DFT results

1. gray tin (Sn): rVV10 volume 37.4 Å³/atom; vs measured: volume = 34.19 Å³/atom (diffraction)
2. Pb2Nb2O3(SeO3)4 (C2/c): hybrid DFT (HSE06) calculated band gap 4.03 eV; vs measured: Pb2Nb2O3(SeO3)4 (monoclinic): band gap = 3.15 eV
3. Ni3Ti-type HfPd3: HSE06+D3 lattice constant a 5.536 Å, lattice constant c 9.087 Å; vs measured: a = 5.606, c = 9.211 Å (TiNi3 type)
4. EuBiW2O9 (#62): B3LYP lattice constant a 32.794 Å, lattice constant b 5.733 Å, lattice constant c 4.034 Å; vs measured: a = 32.295, b = 5.652, c = 3.985 Å (293 K, diffraction, on the paper's own axes)
5. MgO: r²SCANh static dielectric constant 9.5; vs measured: static permittivity = 9.65 (298 K, dielectric measurement)
6. C15 Laves phase CeIr2: PBE0 spin moment of Ce 1.01 μB
7. rocksalt SrTe (#225): HSE06+D3 lattice constant a 6.563 Å; vs measured: a = 6.659 Å (rock-salt (B1))
8. rocksalt RbH: r²SCAN0 lattice constant a 5.992 Å; vs measured: a = 6.037 Å (X-ray diffraction)
9. Mn5Si3O12 (#230): rVV10 (remark: in the listed cell's axes, as a mean over any domains of the calculated I4_1/acd structure) elastic constant C11 218 GPa, elastic constant C12 107 GPa, elastic constant C13 107 GPa, elastic constant C33 218 GPa, elastic constant C44 46.4 GPa, elastic constant C66 46.4 GPa
10. CeCu2Si2 (#139): r²SCAN0 formation energy -0.69 eV/atom
11. fcc Cs: LAK volume 118.3 Å³/atom; vs measured: Cs (Im-3m): volume = 110.45 Å³/atom (5 K, diffraction)
12. Ca3Al2Si3O12 (#230): SCAN formation energy -3.35 eV/atom; vs measured: formation enthalpy = -6632.8 kJ/mol, or -3.4372 eV/atom (grossular, 298 K, calorimetry)